Computed values

DFT-PBEsol gives Cs2CuAuI6 (I4/mmm, No. 139) a formation energy per atom of -0.90 eV/atom.
DFT-r2SCAN predicts that Sr8Mg (I4/mmm, No. 139) has a formation energy per atom of 0.03 eV/atom.
DFT-PBEsol predicts that Mg5LaY2 (I4/mmm, No. 139) has a formation energy per atom of -0.10 eV/atom.
DFT-HSE06 predicts that La2MoO6 (I41/acd, No. 142) (remark: doubtful: it includes the strain energy of another functional's geometry) has a formation energy per atom of -3.00 eV/atom.
PET-MAD-S 1.6 (machine-learned potential) gives Y4Rh2Au (R-3m, No. 166) a formation energy per atom of -0.78 eV/atom.
DFT-PBEsol gives Ni5Sn (Cmmm) a formation energy per atom of -0.11 eV/atom.
vdW-DF-cx predicts that Y3NbRu4 (P4/mmm) (remark: doubtful: it includes the strain energy of another functional's geometry) has a formation energy per atom of -0.32 eV/atom.
DFT-HSE06 gives Ag2H2F5 (Immm, No. 71) (remark: doubtful: it includes the strain energy of another functional's geometry) a formation energy per atom of -1.29 eV/atom.
OFR2 gives Y2Au (Pnma) (remark: doubtful: it includes the strain energy of another functional's geometry) a formation energy per atom of -0.67 eV/atom.
DFT-r2SCAN predicts that Cs2SrPb2Se4 (C2/m, No. 12) has a formation energy per atom of -1.29 eV/atom.
DFT-PBEsol gives Ba2In2Bi2P (C2/m, No. 12) a formation energy per atom of -0.61 eV/atom.
DFT-r2SCAN gives KFeO3 (R-3m, No. 166) a formation energy per atom of -1.29 eV/atom.
DFT-PBEsol predicts that Hf2PdAu3 (P4mm) has a formation energy per atom of -0.73 eV/atom.
DFT-HSE06 predicts that Ga2Al2PAs3 (Pmm2, No. 25) has a formation energy per atom of -0.56 eV/atom.
MACE-MPA-0 (machine-learned potential) gives MnNiSn (P63/mmc, No. 194) a formation energy per atom of -0.11 eV/atom.
When InAs (F-43m) is measured, the formation enthalpy is -58.6 kJ/mol (298 K). r2SCAN+D3(BJ) predicts that InAs (indium(III) arsenide) (P42/mnm, No. 136) (remark: doubtful: it includes the strain energy of another functional's geometry) has a formation energy per atom of -0.30 eV/atom.
DFT-PBEsol predicts that Mo2Co3Rh3 (Pm, No. 6) has a formation energy per atom of -0.16 eV/atom.
DFT-r2SCAN predicts that Sr6LiMgPd6 (C2/m) has a formation energy per atom of -0.57 eV/atom.
DFT-r2SCAN gives BaAu2SiSe4 (I222, No. 23) a formation energy per atom of -0.87 eV/atom.
DFT-r2SCAN gives Mg2Ga2AlVS6Se2 (Cm, No. 8) a formation energy per atom of -1.10 eV/atom.
PET-OMAD-S (machine-learned potential) gives TlCdBr3 (Pnma, No. 62) a formation energy per atom of -0.96 eV/atom.
DFT-HSE06 predicts that NbCoP (P-62m, No. 189) (remark: doubtful: it includes the strain energy of another functional's geometry) has a formation energy per atom of -0.73 eV/atom.
PBEsol+D3(BJ) predicts that a sheet of Cu2Bi2O2SSe (P4mm) (1 layer) (remark: doubtful: it includes the strain energy of another functional's geometry) has a formation energy per atom of -0.49 eV/atom.
PET-OMAD-S (machine-learned potential) gives LuLi4Ag (P6/mmm) a formation energy per atom of 0.04 eV/atom.
r2SCAN-L gives ScAg8 (I4/mmm, No. 139) (remark: doubtful: it includes the strain energy of another functional's geometry) a formation energy per atom of -0.03 eV/atom.
DFT-HSE06 predicts that Hf6N5 (C2/m, No. 12) (remark: doubtful: it includes the strain energy of another functional's geometry) has a formation energy per atom of -1.63 eV/atom.
mBEEF predicts that RuGeSi (P4/nmm, No. 129) (remark: doubtful: it includes the strain energy of another functional's geometry) has a formation energy per atom of -0.31 eV/atom.
DFT-r2SCAN gives Sr2SO5 (C2, No. 5) a formation energy per atom of -1.79 eV/atom.
DFT-HSE06 gives Cr2Hf2C3 (C2/m) (remark: doubtful: it includes the strain energy of another functional's geometry) a formation energy per atom of -0.30 eV/atom.
DFT-HSE06 predicts that Ta2NbW3 (Cmmm, No. 65) (remark: doubtful: it includes the strain energy of another functional's geometry) has a formation energy per atom of -0.07 eV/atom.
In experiments on Ga7Te10 (R32), the formation enthalpy is -958 kJ/mol (relying on a tabulated enthalpy of Ga₂Te₃, at 298 K, by the electromotive force method). TM gives Ga7Te10 (R32, No. 155) (remark: doubtful: it includes the strain energy of another functional's geometry) a formation energy per atom of -0.31 eV/atom.
DFT-HSE06 predicts that Ba3Sr2In4 (P-3m1) (remark: doubtful: it includes the strain energy of another functional's geometry) has a formation energy per atom of -0.40 eV/atom.